Computed values

InGaAlAs3 (Cc)
functional: PBEsol
K0: 65 GPa

Ga2TaAsO8 (#65), (010) in-plane biaxial strain of -2.4%
functional: HSE06
theoretical E_gap: 3.39 eV

LaYOs4 (#216)
functional: HSE06
remark: doubtful: it includes the strain energy of another functional's geometry
heat of formation: -0.06 eV per atom

Hf2Sn2O (#123)
functional: HSE06
heat of formation: -0.69 eV per atom

Zr2CN4 (#164)
functional: r2SCAN
mh* (harmonic average over directions): 2.568 mₑ
GH: 32.05 GPa
Young's modulus (Voigt–Reuss–Hill average): 90.49 GPa
second-order elastic constant C11: 232.0 GPa
second-order elastic constant C12: 147.4 GPa

VNiSb (#216), at 2.5 gigapascals
functional: r2SCAN
remark: doubtful: the result may have an error that comes from the set-up or the analysis
frequency of the lowest Γ-point optical mode (negative values denote imaginary frequencies): -148.5 cm^-1

Sc3AsS2Se4 (#8), uniaxial strain ε = +0.75% along [010]
functional: HSE06+D3(BJ)
remark: without LO-TO splitting
highest phonon wavenumber at q = 0 (without LO–TO splitting): 342 cm^-1

Gd5In (#123)
functional: PBEsol
theoretical E_gap: 0.00 eV

In2Sb (#194)
functional: rVV10
average DOS within approximately ±0.4 eV of the Fermi level: 0.433 states/eV per atom

Mg4TaNbN6 (#5)
functional: HSE06
highest Gamma-point phonon wavenumber of the calculated cell: 823.8 cm^-1
enthalpy of mixing ΔH_mix from the C2/c end members Mg2TaN3 and Mg2NbN3: 0.138 meV atom⁻¹

Sn3CdO4 (#38)
functional: r2SCAN+rVV10
remark: without LO-TO splitting
highest phonon wavenumber at q = 0 (without LO–TO splitting): 537 cm^-1

Ta3Ru (#123)
functional: PET-OMat-S (machine-learned potential)
frequency of the lowest Γ-point optical mode (negative values denote imaginary frequencies): 111.0 cm^-1

HfAu4Zn3 (#123)
functional: N12
heat of formation: -0.27 eV per atom

Cs4ZnP2 (R-3m), -1.6% biaxial strain in the (0001) plane
functional: PBEsol
theoretical minimum direct band gap: 1.352 eV

BaAlZn2 (#225)
functional: MACE-MPA-0 (machine-learned potential)
second-order elastic constant C11: 59.05 GPa
second-order elastic constant C12: 22.89 GPa
second-order elastic constant C44: -15.56 GPa

CsZn4BiAs2 (#123), uniaxial strain ε = -1% along [001]
functional: HISS
remark: doubtful
theoretical minimum direct band gap: 0.319 eV

Li2MgCdBiSb (Pmm2)
functional: r2SCAN0
theoretical E_gap: 1.83 eV

SeTe2 (P1), +1% biaxial strain in the (001) plane
functional: LDA
frequency of the lowest Γ-point optical mode (negative values denote imaginary frequencies): 51.95 cm^-1

PNO (Cc)
functional: HSE06
theoretical E_gap: 6.73 eV

calcium fluoride (#225)
functional: r2SCAN
length of lattice vector a: 5.451 Å
crystal density: 3.202 g/cm3
nearest-neighbor distance averaged over all atoms: 2.360 Å
mean F–neighbor distance (4 nearest neighbors): 2.360 Å
observed: a = 5.46 Å (host lattice for dilute Eu2+ doping), density = 3.2 g/cm³ (fluorite, colorless)

Ba3P2Se8 (R-3m)
functional: r2SCAN+D3(BJ)-ATM
frequency of the lowest Γ-point optical mode (negative values denote imaginary frequencies): -36.60 cm^-1

rhombohedral lanthanum aluminate (#167), (0001) in-plane biaxial strain of -1.5%
functional: PBEsol
cell volume per atom: 10.6 A^3/atom
observed: unstrained LaAlO3 (R-3c): volume = 10.85 Å³/atom (diffraction)

Ga5As4Sb (#160), keeping the In5As4Sb lattice
functional: SevenNet-0 (machine-learned potential)
remark: without LO-TO splitting
highest phonon wavenumber at q = 0 (without LO–TO splitting): 181 cm^-1

Na2S (P42/mnm)
functional: HSE06
heat of formation: -1.07 eV per atom
observed: Na2S (Fm-3m): formation enthalpy = -364.8 kJ/mol (298 K)